DFT results

The (11-20) surface of Co3Ge2 (P-6m2) (5.8 Å film) was studied in SevenNet-l3i5 (machine-learned potential), where its surface energy equals 1.36 J/m2.
the B2 CoTi (110) surface (8.4 Å thick film) was studied in vdW-DF2 (remark: doubtful: it includes the strain energy of another functional's geometry), where its surface energy equals 1.71 J/m2.
Within PET-OMat-S+D3(BJ) (machine-learned potential), ZrSSe (No. 164) is found to have a volume of 23.1 Å³/atom.
Within DFT (PBEsol), a Te<sub>As</sub> center in a sheet of As (at an equibiaxial in-plane strain of +2%, 1 of every 32 replaced) (remark: doubtful) is found to have a work function of 3.97 eV.
A sheet of epsilon-InSe (P-6m2) (2 layers) was studied in vdW-DF2, where its ionization energy equals 5.79 eV.
ordered HgTe<sub>0.5</sub>Se<sub>0.5</sub> (No. 115) was studied in DFT (PBEsol), where its highest zone-centre vibration of the computed cell equals 160.2 cm⁻¹ and its energy of mixing from HgTe and HgSe in the F-43m structure equals 10.46 meV/atom.
In experiments on the (111) surface of LaB6 (Pm-3m), the work function is 2.8 eV (single crystal, (111) face, 300 K, field-emission retarding potential). the LaB<sub>6</sub> (111) surface (No. 221) (9.5 Å thick film) was studied in DFT-LDA, where its work function equals 4.34 eV.
MnCo3 (Pm-3m) was studied in DFT (PBEsol), where its bulk modulus equals 188 GPa.
Within DFT (r2SCAN), a Ta<sub>Mo</sub> center in ordered W<sub>0.5</sub>Mo<sub>0.5</sub>O<sub>3</sub> (No. 129) (1 out of 4) is found to have a lattice constant a of 5.328 Å, a lattice constant c of 8.003 Å, a mean distance from the doped site to its 5 nearest neighbours of 1.926 Å and a change in volume per atom of 0.840 %.
Within DFT (PBEsol), WS<sub>2</sub>O (No. 123) (remark: doubtful: the cell and its end members may not have kept one structure) is found to have an energy of mixing from WO3 and WS3 in the Pm-3m structure of 4.641 meV/atom.
Within DFT (PBE), the In<sub>2</sub>GaSb<sub>3</sub> (11-20) surface (No. 156) (4.5 Å thick film) is found to have an ionization energy of 4.68 eV.
Ni<sub>3</sub>Ag<sub>3</sub>Sn<sub>2</sub> (No. 115) was studied in SevenNet-l3i5 (machine-learned potential) (remark: doubtful: it relaxed to a cell whose proportions differ from the given one's by over 8%), where its energy of formation equals -0.04 eV/atom.
Within DFT (PBEsol), the AuInSn<sub>2</sub> (110) surface (No. 123) (7.3 Å thick film) is found to have a mean distance to the nearest neighbour of 2.991 Å, a distance between the film's outermost nuclei of 5.023 Å and a shortest distance between two atoms of 2.869 Å.
the HfSi (10-10) surface (No. 194) (6.4 Å thick film) was studied in DFT (PBEsol) (remark: doubtful), where its density of states within about 0.2 eV of the Fermi level equals 0.314 states/eV per atom.
Within DFT (r2SCAN), the thortveitite-type Mn<sub>2</sub>V<sub>2</sub>O<sub>7</sub> (010) surface (8.5 Å thick film) is found to have a net moment of 0.91 μB/atom.
Within DFT (PBEsol), Ge<sub>3</sub>C (No. 156) is found to have a lattice constant a of 3.610 Å and a lattice constant c of 12.11 Å.